DFT results

Q: What does HSE06 give for Ge2ZnO2Cl2 in C2/m?
A: The computed band gap is 3.38 eV.

Q: What does OFR2 give for tetragonal LuFeNSe in P4/mmm (remark: not the ground state)?
A: The volume is 15.6 Å³ per atom.

Q: What does r2SCANh give for triclinic MgP$_4$O$_8$ in P$\bar{1}$?
A: The computed smallest direct gap is 1.705 eV and the median energy of the optical transitions is 8.266 eV.

Task: estimate the HSE06 result for Pt2Mo-type VNi$_2$ in Immm ([010], [100] shear strain component = +1.5%).
Answer: density of states within about 0.2 eV of the Fermi level 0.601 states/eV per atom, mean Fermi velocity 5.015 10⁵ m/s, energy relative to the unstrained cell 0.987 meV/atom and shear stress 1.909 GPa

Task: estimate the PBEsol+DMFT result for trigonal V$_2$Sn$_3$S$_3$Se$_7$ in P3m1 (in the V$_2$Pt$_3$S$_3$Se$_7$ lattice).
Answer: computed band gap 0.00 eV

Task: estimate the PET-OMat-S (machine-learned potential) result for antifluorite Mg2Ge in Fm-3m.
Answer: lowest optical phonon at the zone centre (negative if imaginary) 204.8 cm⁻¹

Q: What does PBEsol give for orthorhombic Ca$_3$ScNSb$_2$ in Immm?
A: The volume is 23.6 Å³ per atom.

Q: What does rVV10 give for C2H9N5O7 in P-1?
A: The volume is 8.4 Å³ per atom.
Measurements on C2H9N5O7 (P-1) find a volume of 8.56 Å³/atom (173 K, diffraction).

Task: estimate the r²SCAN result for SnGeO4 in I-4.
Answer: formation energy -1.61 eV per atom

Q: What does PBEsol give for Ti2SiGeO8 in Pmma?
A: The mean electron effective mass is 0.72 electron masses.

Task: estimate the r2SCAN+D3(BJ) result for monoclinic WTa$_2$S$_2$Se$_4$ in Cm.
Answer: density 8.252 g/cm³, mean distance to the nearest neighbour 2.500 Å, lattice constant a 16.09 Å, lattice constant b 3.360 Å, lattice constant c 7.417 Å and β of the conventional cell 111.7 °

Q: What does PET-OMat-S (machine-learned potential) give for rhombohedral Ru$_3$AlCo$_3$ in R3m (remark: not the ground state; without LO-TO splitting)?
A: The highest zone-center phonon frequency is 351 cm⁻¹.

Q: What does HISS give for carbon dioxide-III in Cmce (at a pressure of 8 GPa)?
A: The mean electron effective mass is 1.03 electron masses.

Task: estimate the HSE06 result for orthorhombic SnCu$_3$O$_4$ in Fmm2.
Answer: net magnetic moment 0.13 μB per atom

Task: estimate the PBEsol result for tetragonal CrAl$_4$ in I4/m (↑↓↑↓ spin stacking of (110) planes).
Answer: density 3.726 g/cm³ and mean distance to the nearest neighbour 2.617 Å

Task: estimate the r²SCAN result for CaZn in Cmcm (remark: doubtful).
Answer: mean Fermi velocity 4.944 10⁵ m/s

Task: estimate the PBEsol result for Ni8GaGe2 in Immm.
Answer: elastic Debye temperature 420.5 K

Task: estimate the r²SCAN result for tetragonal Sr$_4$As$_2$O in I4mm.
Answer: formation energy -1.87 eV per atom

Task: estimate the LAK result for orthorhombic Nb$_3$VPt$_8$ in Immm.
Answer: density of states within about 0.4 eV of the Fermi level 0.452 states/eV per atom

Task: estimate the r²SCAN result for tetragonal Mg$_2$Cd$_3$Se$_5$ in I$\bar{4}$m2.
Answer: elastic constant C33 61.19 GPa, elastic constant C44 23.56 GPa, Poisson's ratio (Hill average) 0.356, longitudinal speed of sound in a polycrystal 3.930 km/s, transverse speed of sound in a polycrystal 1.858 km/s and elastic Debye temperature 205.5 K

Q: What does r²SCAN give for tetragonal Li$_2$UO$_4$ (lithium monouranate) in I4/mmm?
A: The lowest optical phonon at the zone centre (negative if imaginary) is -230.5 cm⁻¹, the mean electronic relative permittivity is 3.829, the long-wavelength refractive index (mean over directions) is 1.957 and the birefringence (extraordinary less ordinary index) is -0.256.

Task: estimate the vdW-DF3-opt1 result for cubic YAgCuIn in F$\bar{4}$3m (remark: without LO-TO splitting).
Answer: highest zone-center phonon frequency 174 cm⁻¹

Q: What does GFN1-xTB (tight binding) give for CSi7 in P-4m2 (remark: without LO-TO splitting)?
A: The highest zone-center phonon frequency is 491 cm⁻¹.

Q: What does LDA give for cubic MnGa$_4$ in Im$\bar{3}$m ([110], [001] shear strain component = +4.5%) (remark: not the ground state)?
A: The density of states within about 0.2 eV of the Fermi level is 0.541 states/eV per atom, the spin polarisation near the Fermi level is 34.33 % and the largest spin moment on one atom is 0.447 μB.
When MnGa4 (Im-3m) is measured, the ordered moment is 0.8 μB (for Mn, at 1.5 K, by neutron powder diffraction, on a polycrystal).

Task: estimate the MACE-MPA-0 (machine-learned potential) result for monoclinic Gd$_6$As$_2$P$_3$Te in C2/m.
Answer: formation energy -1.59 eV per atom

Q: What does HSE12 give for triclinic SrCaTi$_4$O$_{10}$ in P1 ((100)-plane biaxial strain: -2%)?
A: The computed smallest direct gap is 5.210 eV.

Q: What does PBEsol+DMFT give for cubic CrRh in Pm$\bar{3}$m?
A: The largest lasting moment of a d shell in the paramagnet is 3.337 μB and the largest instantaneous moment of a d shell is 3.627 μB.

Q: What does SevenNet-l3i5 (machine-learned potential) give for cubic La$_3$Cu$_4$Al$_4$ in I$\bar{4}$3m?
A: The volume is 20.6 Å³ per atom.

Task: estimate the SOGGA11 result for tetragonal Sr$_2$LaMn$_2$O$_7$ in I4mm (↑↓↑↓ spin stacking of (100) planes) (remark: doubtful: it includes the strain energy of another functional's geometry).
Answer: energy relative to the ferromagnetic start 36.76 meV per Mn atom

Q: What does PBEsol give for MgCdZn2Se2S2 in Cm (remark: without LO-TO splitting)?
A: The highest zone-center phonon frequency is 349 cm⁻¹.

Q: What does r²SCAN give for orthorhombic ScTa$_3$O$_9$ in Pnma?
A: The formation energy is -3.20 eV per atom.

Task: estimate the PBEsol result for PtNi9 in P-6m2 (no spin).
Answer: lattice constant a 2.519 Å, lattice constant c 20.09 Å, density 10.88 g/cm³ and mean distance to the nearest neighbour 2.447 Å